{"compound": "NiRuIr3 intermetallic", "space_group": "P2_1/m, #11", "method": "r2SCAN meta-GGA", "volume [Å³ per atom]": 13.4}
{"compound": "Sc2HfZr4Ti", "space_group": "P4/mmm", "method": "r2SCAN meta-GGA", "volume [Å³ per atom]": 22.7}
{"compound": "Ti6Sb2S", "space_group": "P-62m", "method": "r2SCAN meta-GGA", "volume [Å³ per atom]": 17.1}
{"compound": "MgCo4As2", "space_group": "P42/mnm", "method": "r2SCAN meta-GGA", "volume [Å³ per atom]": 13.3}
{"compound": "sodium calcium uranium fluoride Na2CaUF8", "space_group": "I-4m2, #119", "method": "r2SCAN+U", "volume [Å³ per atom]": 13.6}
{"compound": "sodium calcium tantalum oxide Na2Ca3Ta2O9", "space_group": "R32, #155", "observed": "volume = 13.77 Å³/atom (293 K, diffraction)", "method": "r2SCAN meta-GGA", "volume [Å³ per atom]": 14.0}
{"compound": "SrIrIn intermetallic", "space_group": "C2/m, #12", "method": "r2SCAN meta-GGA", "volume [Å³ per atom]": 25.0}
{"compound": "Y2RuIrGe2", "space_group": "Pmc21", "method": "r2SCAN meta-GGA", "volume [Å³ per atom]": 18.7}
{"compound": "Ti5SiSb2", "space_group": "I4/mcm, #140", "method": "r2SCAN meta-GGA", "volume [Å³ per atom]": 17.3}
{"compound": "francium sodium iodide Fr2Na3I5", "space_group": "C2/m, #12", "method": "r2SCAN+rVV10", "volume [Å³ per atom]": 43.3}
{"compound": "zirconium cobalt germanide ZrCo6Ge6", "space_group": "P6/mmm, #191", "observed": "volume = 13.32 Å³/atom (diffraction)", "method": "r2SCAN meta-GGA", "volume [Å³ per atom]": 12.9}
{"compound": "LaAuIn intermetallic", "space_group": "Pnma, #62", "observed": "LaAuIn (P-62m): volume = 24.79 Å³/atom (diffraction)", "method": "r2SCAN meta-GGA", "volume [Å³ per atom]": 25.6}
{"compound": "lanthanum manganese platinum phosphide La2MnPt7P3", "space_group": "I-4m2, #119", "method": "r2SCAN meta-GGA", "volume [Å³ per atom]": 17.7}
{"compound": "Ni3Ir3Ga2 intermetallic", "space_group": "Pmmm, #47", "method": "r2SCAN meta-GGA", "volume [Å³ per atom]": 12.7}
{"compound": "yttrium niobium carbide Y2Nb2C3", "space_group": "C2/m, #12", "method": "r2SCAN meta-GGA", "volume [Å³ per atom]": 15.7}
{"compound": "Ba3Pd2Sn7 intermetallic", "space_group": "Cmmm, #65", "method": "r2SCAN meta-GGA", "volume [Å³ per atom]": 28.9}
{"compound": "Cu2Zn4Al intermetallic", "space_group": "Cmmm, #65", "method": "r2SCAN meta-GGA", "volume [Å³ per atom]": 13.4}
{"compound": "β-Sb2Te3", "space_group": "C2/m", "observed": "Sb2Te3 (R-3m): volume = 31.24 Å³/atom (diffraction)", "method": "r2SCAN+rVV10", "volume [Å³ per atom]": 31.8}
{"compound": "barium manganese ruthenium oxide Ba10MnRu4O20", "space_group": "I4/mmm, #139", "method": "r2SCAN+U", "volume [Å³ per atom]": 15.3}
{"compound": "calcium copper silicide Ca6Cu2Si7", "space_group": "C2/m, #12", "method": "r2SCAN meta-GGA", "volume [Å³ per atom]": 20.9}
{"compound": "Ag6Al5 intermetallic", "space_group": "P-1, #2", "method": "r2SCAN meta-GGA", "volume [Å³ per atom]": 16.4}
{"compound": "NaTi2SbO6", "space_group": "P4mm, #99", "method": "r2SCAN meta-GGA", "volume [Å³ per atom]": 12.8}
{"compound": "lithium palladium rhodium oxide Li2PdRh2O6", "space_group": "C2/m, #12", "method": "r2SCAN meta-GGA", "volume [Å³ per atom]": 10.3}
{"compound": "Sb2O3(TeO3)2", "space_group": "P2_1/c, #14", "method": "r2SCAN meta-GGA", "volume [Å³ per atom]": 14.0}
{"compound": "C15H15BrO3", "space_group": "P21", "method": "r2SCAN+rVV10", "volume [Å³ per atom]": 9.9}
{"compound": "palladium bismuth sulfide Pd3Bi2S2", "space_group": "I2_13, #199", "method": "r2SCAN meta-GGA", "volume [Å³ per atom]": 21.1}
{"compound": "Sc6RuAl3 intermetallic", "space_group": "P2_1/m, #11", "method": "r2SCAN meta-GGA", "volume [Å³ per atom]": 19.8}
{"compound": "LaPd4Zn6 intermetallic", "space_group": "P-6m2, #187", "method": "r2SCAN meta-GGA", "volume [Å³ per atom]": 16.8}
{"compound": "K3MnBrF6", "space_group": "P4/mbm", "method": "r2SCAN+U", "volume [Å³ per atom]": 18.7}
{"compound": "Mg5CuAg2 intermetallic", "space_group": "Pbam, #55", "method": "r2SCAN meta-GGA", "volume [Å³ per atom]": 18.3}
{"compound": "Er3Ag3Ga8 intermetallic", "space_group": "Immm, #71", "method": "r2SCAN meta-GGA", "volume [Å³ per atom]": 18.4}
{"compound": "radium cerium silver selenide RaCeAgSe3", "space_group": "Cmcm, #63", "method": "r2SCAN+rVV10", "volume [Å³ per atom]": 29.1}